Calculated properties

PbAl2ZrO6 in I-42m, #121 | PBEsol | lattice constant a: 5.215 Å | c lattice constant: 7.578 Å | crystal density: 7.225 g/cc | average distance from each atom to its closest neighbor: 1.994 Å
NaCl-type SrO | r2SCAN | lattice constant a: 5.169 Å | crystal density: 4.982 g/cc | average distance from each atom to its closest neighbor: 2.585 Å; vs experiment: a = 5.14 Å, density = 5.04 g/cm³
Al4P3N in Amm2, #38 | LDA (remark: without LO-TO splitting) | ω_max(Γ): 562 cm-1
MgHg2ZnO4 in Pmmm, #47 | r2SCAN | lattice constant a: 3.300 Å | lattice parameter b: 4.615 Å | c lattice constant: 6.584 Å | crystal density: 9.190 g/cc | average distance from each atom to its closest neighbor: 2.307 Å | minimum distance from Mg to its nearest neighbors: 2.307 Å
TlNaNiF4 in I4mm, #107 | SevenNet-0 (machine-learned potential) | lowest zone-center optical phonon frequency (negative if imaginary): -32.95 cm-1
Na2TaNbS6 in R3, #146 | SevenNet-0 (machine-learned potential) (remark: without LO-TO splitting) | ω_max(Γ): 459 cm-1
InAl6P2Sb5 in R3m, #160 | PBEsol | ΔHf: -0.15 eV per atom
AuTa in P4/mmm, #123, with the lattice vectors of AuCu | PBEsol | lowest zone-center optical phonon frequency (negative if imaginary): 174.6 cm-1
Pb2AsVO6 in Amm2, #38 | SCAN | harmonic average of the effective mass of holes over crystal directions: 0.557 m_e
KNaSbNbO6 in F-43m, #216 | GW (G0W0@PBE) | calculated E_gap: 3.81 eV
CuCo in R-3m | vdW-DF-cx | calculated E_gap: 0.00 eV
NbMoRu6 in P4/mmm, #123 | PET-OMat-S (machine-learned potential) | incompressibility: 269 GPa
K3N in P63/mmc | LDA | V/N: 23.0 Å³/atom; vs experiment: K3N (P63/mcm): volume = 49.98 Å³/atom (diffraction)
GaTlSe2 in R-3m, #166 | PET-OMat-S (machine-learned potential) (remark: without LO-TO splitting) | ω_max(Γ): 196 cm-1
SrCaMn2Bi4 in P4mm | PBE (remark: not the ground state; doubtful) | DOS near EF (about ±0.2 eV): 0.688 states/eV per atom
CeNi2As2 in I4/mmm | PBEsol (remark: doubtful) | DOS near EF (about ±0.2 eV): 1.241 states/eV per atom | spin polarization near EF: 29.52 % | largest on-site spin moment: 0.225 μB
Re3SnC in Pm-3m, #221 | PBEsol | lowest zone-center optical phonon frequency (negative if imaginary): -123.5 cm-1
beta′-AgZn, uniaxial strain ε = -1% along [111] | LDA | DOS near EF (about ±0.2 eV): 0.236 states/eV per atom | average vF: 14.77 10⁵ m/s | strain energy: 0.714 meV per atom | uniaxial stress σ (positive in tension): -1.611 GPa
InGaS2, ultrathin sheet, with the lattice vectors of InGaSe2 | LDA | average distance from each atom to its closest neighbor: 2.451 Å | vertical distance between the top and bottom atoms: 4.711 Å | average distance from the S site to its 3 nearest neighbors: 2.451 Å
WO3 in P4/nmm | PBE | transverse acoustic velocity vT in polycrystalline form: 3.680 km/s | elastic Debye temperature θD: 500.9 K; vs experiment: WO3 (phase not stated): Debye temperature = 380 K (1 to 55 K, calorimetric, heat capacity)
ScNbO4 in P-4m2, #115 | HSE06 | calculated minimum direct energy gap: 3.585 eV; vs experiment: ScNbO4 (monoclinic wolframite-type, P2/c): band gap = 4.8 eV (powder, UV-vis diffuse reflectance)
CrTiCN in R3m | r2SCAN (remark: doubtful: it includes the strain energy of another functional's geometry) | ΔHf: -0.93 eV per atom
WSe2 in R3m, #160, with the lattice vectors of WS2 | HSE06@PBE | calculated minimum direct energy gap: 2.160 eV; vs experiment: unstrained WSe2 (P63/mmc): smallest direct gap = 1.69 eV (0 K, reflectance of the A exciton)
MoNbRu2 in I4/mmm, +1.8% shear strain between [001] and [110] | PBE | DOS near EF (about ±0.2 eV): 1.213 states/eV per atom | average vF: 4.498 10⁵ m/s | strain energy: 1.799 meV per atom | tangential stress: 1.972 GPa
Mo2S3Se in P3m1, #156, +1.2% [11-20]/[0001] shear strain | GFN1-xTB (tight binding) (remark: doubtful: it relaxed to a cell whose proportions differ from the given one's by over 8%; without LO-TO splitting) | ω_max(Γ): 398 cm-1
Mo2SSe2Te in P3m1, #156, +0.8% biaxial strain parallel to (0001) | LDA | V/N: 20.0 Å³/atom
Y2Sc5GaN8 in P4/mmm, #123 | r2SCAN | elastic stiffness coefficient c13: 119.3 GPa | elastic stiffness coefficient c33: 388.3 GPa | elastic stiffness coefficient c44: 149.0 GPa | isotropic Poisson ratio (VRH): 0.213 | aggregate compressional wave velocity VP: 8.735 km/s | transverse acoustic velocity vT in polycrystalline form: 5.276 km/s
La2AuZn in P4/mmm, #123, (001) biaxial strain, ε∥ = +2.4%, ε⊥ = 0 | PBE | DOS near EF (about ±0.2 eV): 0.982 states/eV per atom | half-trace of the in-plane stress tensor (compression negative): 2.717 GPa
Ga3AlN4 in Pm, -1% biaxial strain in the (001) plane | SevenNet-l3i5 (machine-learned potential) | strain energy: 2.537 meV per atom | half-trace of the in-plane stress tensor (compression negative): -3.583 GPa
CrVO4-type PVO4 in Cmcm, #63 | WC (remark: not the ground state) | largest on-site spin moment: 1.502 μB; vs experiment: ordered moment = 0.8 μB (for V, at 2 K, by neutron diffraction, on a powder)
3R-CuInO2, -3% biaxial strain parallel to (0001) | PBEsol | lowest zone-center optical phonon frequency (negative if imaginary): 123.0 cm-1
CdI2, ultrathin sheet | PBE+D3 | VBM depth below vacuum: 6.42 eV